Computed values

[DFT-PBEsol] Sr (Im-3m, No. 229): V/N = 51 Å3/atom [lab value: Sr (Fm-3m): volume = 56.32 Å³/atom (diffraction)]
[PET-MAD-S 1.6 (machine-learned potential)] GaAlTe3 (C2/m): V/N = 29 Å3/atom